| Formula | Symmetry | System | observed | Method | Remark | Result |
|---|---|---|---|---|---|---|
| spinel Ge3N4(3 1 1) surface | - | - | - | r²SCAN | may be polar | surface energy 2.21 J/m² |
| ordered Hf0.75Ti0.25C(0 0 1) surface | P4/mmm | - | - | r²SCAN | - | adsorption energy of whole H2O in r2SCAN -0.69 eV |
| Zn15Be16SnTe32(1 1 1) surface | I-4m2 | - | - | r²SCAN | - | surface energy 0.30 J/m² |
| Rb2NpF6 | Cmcm | - | - | r²SCAN | - | largest atomic moment 2.58 μB; magnetisation 0.00 T; lead of parallel spins over the best other order -2 meV per magnetic atom |
| SrRh2Al3(20-21) surface | P6/mmm | - | - | the study of adsorption in HSE06 (starting from r2SCAN's structures) | - | adsorption energy of H by HSE06 -0.55 eV; adsorption energy of S by HSE06 -2.575 eV; adsorption energy of H less that of S by HSE06 2.03 eV |
| Bi4O3(BO3)2 | P21/c | - | volume = 13.55 Å³/atom (diffraction) | r²SCAN | - | volume 13.7 Å³ per atom |
| NbSe3 | P21/m | - | - | r2SCAN+D4 | - | exfoliation energy 19.29 meV/Å² |
| Sr2Rh2Sb | C2/c | - | - | r²SCAN | - | bulk modulus 69 GPa |
| Fe7Al(PO4)8 | P1 | - | - | r2SCAN+U | - | theoretical least direct gap 3.13 eV |
| LiTaTeO6 | R3 | - | - | r2SCAN+rVV10 | - | magnetic moment 0.00 μB per atom |
| MgCu3(0 0 1) surface | Pmmn | - | - | r²SCAN | - | surface energy 1.21 J/m² |
| Sc2Zr5O13 | R3 | - | - | r²SCAN | - | electronic permittivity by r2SCAN 4.89 |
| NiGe2 | Cmce | - | - | r²SCAN | - | density 7.63 g/cm³; energy above competing phases 86 meV/atom; cohesive energy 4.21 eV/atom; states at Fermi level 0.37 per eV per atom |
| Ti6CO2 | P-31m | - | - | r²SCAN | - | density 4.94 g/cm³; energy above competing phases 53 meV/atom; cohesive energy 6.14 eV/atom; states at Fermi level 0.78 per eV per atom |
| ScZnAl2 | P4/mmm | - | - | r²SCAN | - | volume 16.8 Å³ per atom |
| ordered In0.5Ga0.5Bi(1 0 2) surface | I-42d | - | - | r²SCAN | - | adsorption energy of whole H2O in r2SCAN -0.56 eV |
| thortveitite-type Y2Si2O7 | - | - | - | HSE06 (on a learned potential's structures, which DFT didn't relax again where its forces were small, with any size correction from that potential's own relaxations, and in HSE06's lattice) | - | migration barrier for interstitial Cu along the easiest path, by HSE06 0.436 eV |
| Ti2SnO5 | P21/m | - | - | r²SCAN | - | volume 14.0 Å³ per atom |
| V6CoRh | Pm-3 | - | - | r²SCAN | - | density 7.55 g/cm³; energy above competing phases 11 meV/atom; cohesive energy 5.03 eV/atom; states at Fermi level 0.57 per eV per atom |
| Hf4NbN5 | R3m | - | - | r²SCAN | - | volume 11.4 Å³ per atom |
| Sr3Ta2O7 | I4/mmm | - | - | HSE | - | magnetic moment 0.00 μB per atom |
| Lu2Sn2O7 | Fd-3m | neutral point defect Va_{O}, O-rich | - | r2SCANh | - | formation energy 3.95 eV |
| Be32TeSe31 | P-43m | - | - | HSE | - | theoretical band gap 3.40 eV |
| NiAs-type TiAs | - | - | - | GGA-PBEsol | - | bulk modulus 128 GPa |
| Sc2Cu2In | P4/mbm | (111) surface | - | r²SCAN | - | surface energy 1.44 J/m² |
| Zr8C3N4 | C2/m | - | - | r²SCAN | - | formation energy -1.49 eV per atom |
| Fe3B2 | P4/mbm | - | - | r²SCAN | - | largest atomic moment 2.68 μB; magnetisation 1.90 T; size of the spin polarisation at Fermi level 32 %; lead of parallel spins over the best other order 126 meV per magnetic atom |
| Ni3B | Pnma | - | - | r²SCAN | - | bulk modulus 251 GPa |
| kesterite Cu2ZnSnS4 | - | neutral point defect Va_{Cu}, Cu-rich | - | r²SCAN | - | formation energy 0.66 eV |
| La5InTe4 | I4/m | - | - | r2SCAN+rVV10 | - | formation energy -1.61 eV per atom |
| Cd2GeP4 | Pnma | (001) surface | - | RPBE | on (001), C nearest to Cd, O to Cd and P | energy of CO2's fragments side by side in RPBE 1.35 eV |
| Na3B5O8S | P21/c | - | volume = 11.42 Å³/atom (diffraction) | r²SCAN | - | volume 11.5 Å³ per atom |